Calculated properties

When orthorhombic ordered Si0.5Ge0.5 (Pmna, orthorhombic) (+4.5% shear strain between [100] and [010]) is calculated with DFT-PBE, the energy relative to the unstrained cell is 5.802 meV/atom and the shear stress is 1.862 GPa. We ran DFT-PBE on tetragonal iron selenide FeSe (P4/nmm, tetragonal) (-1.5% uniaxial strain along [110]) (remark: doubtful) and found that its density of states within about 0.2 eV of the Fermi level is 0.774 states/eV per atom and its mean Fermi velocity is 2.427 10⁵ m/s. When ReMnPt4Ga2 (R-3m) is calculated with DFT-r2SCAN, the density of states within about 0.2 eV of the Fermi level is 0.453 states/eV per atom, the spin polarisation near the Fermi level is -0.71 % and the largest spin moment on one atom is 3.983 μB. When rhombohedral yttrium indium nitride YInN2 (R-3m, rhombohedral) is calculated with rev-vdW-DF2, the volume is 13.8 Å³/atom. When tetragonal Au-In compound Au2In5 (I4/mmm, tetragonal) (at 8 GPa) is calculated with vdW-DF-cx, the volume is 20.6 Å³/atom. When hexagonal AlB3N4 (P-6m2, hexagonal) (at 8 GPa) is calculated with DFT-r2SCAN, the density of states within about 0.4 eV of the Fermi level is 0.160 states/eV per atom. When cubic W-Au compound WAu (Pm-3m, cubic) is calculated with DFT-r2SCAN, the density of states within about 0.2 eV of the Fermi level is 1.188 states/eV per atom and the mean Fermi velocity is 3.750 10⁵ m/s. We ran DFT-PBEsol on monoclinic Co3PdGe2Si2 (Pm, monoclinic) and found that its density of states within about 0.2 eV of the Fermi level is 0.380 states/eV per atom. We ran DFT-r2SCAN on cubic AlF3 (-1% biaxial strain in the (001) plane) (remark: doubtful) and found that its hole mass (harmonic mean over directions) is 2.218 m_e. We ran DFT-PBE on orthorhombic MnPBr (Pca21, orthorhombic) (spins ferromagnetic) and found that its lattice constant a is 5.845 Å, its lattice constant b is 6.074 Å, its lattice constant c is 5.781 Å, its density is 5.366 g/cm³ and its mean distance to the nearest neighbour is 2.360 Å. We ran PBE+D3 on monoclinic InSe (C2/m) (+2.25% uniaxial strain along [010], other dimensions held) and found that its lowest optical phonon at the zone centre (negative if imaginary) is 52.19 cm⁻¹. We ran DFT-HSE06 on pyrochlore Ta2Pb2O7 (Fd-3m, cubic) (at 3 GPa) and found that its calculated smallest direct gap is 2.589 eV. When hexagonal ordered W0.5Mo0.5Se2 (P-6m2, hexagonal) is calculated with DFT (LDA), the shear modulus (Hill average) is 41.98 GPa, the Young's modulus (Hill average) is 100.2 GPa, the elastic constant C11 is 202.3 GPa, the elastic constant C12 is 42.87 GPa and the elastic constant C13 is 13.39 GPa. We ran MACE-MPA-0 (machine-learned potential) on tetragonal cadmium tin oxide CdSn3O4 (P4/mmm, tetragonal) and found that its volume is 16.7 Å³/atom. We ran CHGNet 0.3.0+D3(BJ) (machine-learned potential) on hexagonal ordered W0.75Mo0.25S2 (P-6m2, hexagonal) (+1% uniaxial strain along [1-100]) (remark: without LO-TO splitting) and found that its highest zone-center phonon is 424 cm-1. When tetragonal tantalum oxide Ta2O5 (I4/mmm, tetragonal) is calculated with LAK, the calculated smallest direct gap is 2.335 eV. When Ta2O5 (Amm2) is measured, the band gap is 4.0 eV (powder, diffuse reflectance).